1. distrontium cuprate (Immm, orthorhombic): PBEsol bulk modulus 108 GPa
2. rhombohedral aluminum carbide (R-3m, rhombohedral): WC computed minimum direct band gap 1.968 eV
3. BeSeTeZn (R3m, rhombohedral): HSE06@PBE computed minimum direct band gap 2.326 eV
4. ordered AlSb0.5P0.5 (P-4m2, tetragonal): PBEsol highest Γ-point phonon frequency of the simulation cell 383.3 cm^-1, energy of mixing ΔE_mix (reference states: AlP and AlSb, both in space group F-43m) 70.39 meV per atom
5. SbAuPdSn (P3m1): r2SCAN single-crystal elastic constant C13 69.74 GPa, single-crystal elastic constant C33 172.7 GPa, single-crystal elastic constant C44 30.91 GPa, Drude ħω_p (rms average over x, y and z) 6.440 eV, ωp (basal plane) 6.847 eV, unscreened plasma frequency along c 5.537 eV
6. CuInS2 (P3m1, trigonal): PBEsol V/N 18.9 A^3/atom; vs experiment: CuInS2 (I-42d): volume = 21.04 Å³/atom (diffraction)
7. VTaCO (P-6m2): PBEsol bulk modulus 254 GPa
8. AlBP2 (P-4m2), at 20 GPa: r2SCAN computed minimum direct band gap 0.729 eV
9. lithium bismuthide (Fm-3m, cubic), in the unit cell of Li3Sb: HSE06@PBE computed minimum direct band gap 2.059 eV
10. corundum-type gallium(III) oxide, under 6 GPa: PBEsol ΔV/V -2.566 %
11. C3Ca2MgN6 (C2/m, monoclinic): PBEsol polycrystalline P-wave velocity 6.887 km s⁻¹, polycrystalline shear wave velocity 3.089 km s⁻¹, elastic-constant Debye temperature TD 440.9 K
12. SeTeW (R3m, rhombohedral): HSE06@PBE computed band gap 1.12 eV